Calculated properties

HSE06, with the vacuum from r2SCAN+rVV10 predicts that the zinc-blende ZnS(110) surface has an ionization potential from the HSE06 hybrid functional of 6.75 eV and an electron affinity (EA) from the HSE06 hybrid functional of 3.32 eV. Experiment gives it an ionisation energy of 7.5 eV ((110) face, photoemission) and an electron affinity of 3.8 eV ((110) face, photoemission ionisation energy minus band gap).
HSE06, with the vacuum from r2SCAN+rVV10 predicts that the CuBeSeI(001) surface (#115) has an ionization potential from the HSE06 hybrid functional of 5.49 eV and a HSE06 electron affinity of the most stable surface of 2.97 eV.
HSE06, with the vacuum from r2SCAN+rVV10 gives the (010) surface of BeAl3As3I2 (C2221) an ionization potential from the HSE06 hybrid functional of 5.52 eV and a HSE06 electron affinity of the most stable surface of 3.01 eV.
HSE06, with the vacuum from r2SCAN+rVV10 predicts that the rock-salt BaTe(100) surface has an ionization potential from the HSE06 hybrid functional of 4.79 eV and an electron affinity (EA) from the HSE06 hybrid functional of 2.49 eV. In experiments on BaTe (cubic, Fm-3m), the ionisation energy is 4.8 eV (298 K, photoelectric threshold) and the electron affinity is 1.43 eV (298 K).
HSE06, with the vacuum from r2SCAN+rVV10 gives the Th3N2S2F2(100) surface (#119) an ionization potential from the HSE06 hybrid functional of 5.04 eV and an electron affinity (EA) from the HSE06 hybrid functional of 2.80 eV.
HSE06, with the vacuum from r2SCAN+rVV10 predicts that the (10-10) surface of Li2PbF6 (P-31m) has an ionization potential from the HSE06 hybrid functional of 10.56 eV and a HSE06 electron affinity of the most stable surface of 5.18 eV.
HSE06, with the vacuum from r2SCAN+rVV10 predicts that the CdBr2(0001) surface (#166) has an ionization potential from the HSE06 hybrid functional of 7.99 eV and an electron affinity (EA) from the HSE06 hybrid functional of 3.92 eV.
HSE06, with the vacuum from r2SCAN+rVV10 gives the (10-14) surface of geikielite (MgTiO3) (R-3) (against: Si) an ionization potential from the HSE06 hybrid functional of 8.42 eV and an electron affinity (EA) from the HSE06 hybrid functional of 3.10 eV.
HSE06, with the vacuum from r2SCAN+rVV10 gives the (100) face of argutite (GeO2) an ionization potential from the HSE06 hybrid functional of 9.57 eV and an electron affinity (EA) from the HSE06 hybrid functional of 5.75 eV.
HSE06, with the vacuum from r2SCAN+rVV10 gives the delafossite CuGaO2(01-12) surface an ionization potential from the HSE06 hybrid functional of 5.79 eV and a HSE06 electron affinity of the most stable surface of 3.29 eV.
HSE06, with the vacuum from r2SCAN+rVV10 predicts that the Th2COSe(11-20) surface (#156) has an ionization potential from the HSE06 hybrid functional of 3.72 eV and an electron affinity (EA) from the HSE06 hybrid functional of 1.82 eV.
HSE06, with the vacuum from r2SCAN+rVV10 predicts that the Zn2ScO2N(10-10) surface (#164) has an ionization potential from the HSE06 hybrid functional of 4.54 eV and a HSE06 electron affinity of the most stable surface of 2.52 eV.
HSE06, with the vacuum from r2SCAN+rVV10 predicts that the Zn2SbI(101) surface (#122) has an ionization potential from the HSE06 hybrid functional of 5.51 eV and an electron affinity (EA) from the HSE06 hybrid functional of 3.45 eV.
HSE06, with the vacuum from r2SCAN+rVV10 gives the chalcopyrite AgGaS2(110) surface (#122) an ionization potential from the HSE06 hybrid functional of 6.51 eV and a HSE06 electron affinity of the most stable surface of 4.15 eV.
HSE06, with the vacuum from r2SCAN+rVV10 gives the CdIn2S4(100) surface (#82) an ionization potential from the HSE06 hybrid functional of 7.68 eV and a HSE06 electron affinity of the most stable surface of 5.09 eV.
HSE06, with the vacuum from r2SCAN+rVV10 gives the TlOCl(001) surface (#59) an ionization potential from the HSE06 hybrid functional of 8.41 eV and a HSE06 electron affinity of the most stable surface of 6.54 eV.